formula	space group	system	functional	remark	computed Eg (direct) [eV]	expt.
pseudo-hollandite TlCr5Se8	-	-	HSE06+D3	D3 may have made this false	1.11	-
NaLuS2	R-3m, rhombohedral	on the r2SCAN structure	PBE0	-	5.06	-
KYbSiS4	P21, monoclinic	on the r2SCAN structure	r²SCANh	-	1.15	-
CuN3	I41/a	on the r2SCAN structure	r²SCANh	-	2.07	band gap 4.17 eV
Pb4FeSb6S14	P21/c	-	HSE	-	2.01	-
calomel (HgCl)	-	-	r²SCAN+rVV10	-	3.36	-
1T-PtS2	P-3m1, trigonal	on the r2SCAN+rVV10 structure	G₀W₀@r²SCAN	-	1.47	-
TbN	Fm-3m, cubic	-	r²SCAN0	4f levels left out	2.05	-
Ag2GeS3	Cmc21	on the r2SCAN structure	r²SCANh	-	1.74	smallest direct gap 2.13 eV (powder, UV-vis diffuse reflectance)
MgAl2O4 spinel	-	-	PBE0	-	7.96	-
α-MoO3	-	-	B3LYP	it relaxed far from the starting structure	4.69	MoO3 (orthorhombic alpha-MoO3, Pnma): smallest direct gap 3.2 eV (nanostructure, diffuse reflectance spectroscopy)
CsBa2SnS4Cl	P21/c	on the r2SCAN+rVV10 structure	r²SCAN0	-	4.77	-
B2 CsI	-	-	PBE0	-	5.50	band gap 6.37 eV
PbSiO3	P2/c	-	RPBE	-	3.36	-
TbInO3	P63cm	-	HSE06+D3	4f levels left out	3.91	-
CdCl2-type CoCl2	R-3m, rhombohedral	-	BEEF-vdW	-	0.73	optical gap 3.35 eV (single crystal, charge-transfer absorption edge)